First-principles data

## NiTi2 (Cmcm, #63), (010) face, t_film = 8.6 Å
SevenNet-0 (machine-learned potential) results
surface energy: 1.74 J/m²

## Co5Ni6Pt2Rh3 (C2, #5)
DFT-PBEsol results
volume: 11.8 Å³ per atom

## Ca3S4Sb2Te2 (R-3m, #166), P substitutional on S (next to 3 Ca and 3 Sb), substituted fraction x = 1/16
HSE06+D3(BJ) results
remark: doubtful: the run may have ended in a false, metastable or unconverged electronic or spin state
calculated widest gap near the Fermi level: 1.244 eV
calculated gap between filled and empty levels: 0.000 eV
net spin moment of the cell: 0.500 μB
largest spin moment on one atom: 0.118 μB

## Se3S5 (P1)
DFT (LDA) results
calculated band gap: 1.41 eV

## Pt8PdAl2 (C2/m), (001) surface, 17.8 Å film
r2SCAN+SOC results
remark: doubtful: it includes the strain energy of another functional's geometry
surface energy: 1.94 J/m²

## In3AlAs4 (R-3m)
rSCAN results
density of states within about 0.4 eV of the Fermi level: 0.443 states/eV per atom

## Cu2GeTe4Zn (I-42m, #121), Ir substitutional on Zn, substituted fraction x = 1/5
SCAN+rVV10 results
remark: doubtful: it includes the strain energy of another functional's geometry
substitution energy: 1.64 eV

## O3SnSr (Imma, #74)
r2SCAN0 results
calculated widest gap near the Fermi level: 4.967 eV
calculated gap between filled and empty levels: 4.967 eV
experimental value: O3SnSr (Pnma): band gap 4.1 eV

## L10 CdPd
PET-OMat-S (machine-learned potential) results
energy of formation: -0.41 eV per atom

## PRhSe (P2_13, #198)
hybrid DFT (HSE06) results
energy of formation: -0.88 eV per atom

## Br2NbO (C2, #5), free-standing 2D crystal, number of layers: 1
rVV10 results
cleavage energy: 0.30 J/m²

## BaSrCa6Se8 (Imm2)
hybrid DFT (HSE06) results
calculated band gap: 2.96 eV

## Ti5In2Sb (I4/mmm), (100) surface, 4.1 Å film
HSE12s results
remark: doubtful: it includes the strain energy of another functional's geometry
surface energy: 1.55 J/m²

## PbSe2Sn (R3m, #160), free-standing 2D crystal, number of layers: 1
HSE06+BSE results
binding energy of the lowest direct exciton: 0.404 eV
energy of the lowest bright exciton: 1.179 eV

## FeLiO4Si (Pc, #7), neutral O vacancy (site 2 of 4), periodic cell with 28 atoms
HISS results
calculated gap between filled and empty levels: 2.680 eV
net spin moment of the cell: 20 μB
largest spin moment on one atom: 4.085 μB

## Hf2TaNbO8 (Cmm2)
hybrid DFT (HSE06) results
density of states within about 0.4 eV of the Fermi level: 0.427 states/eV per atom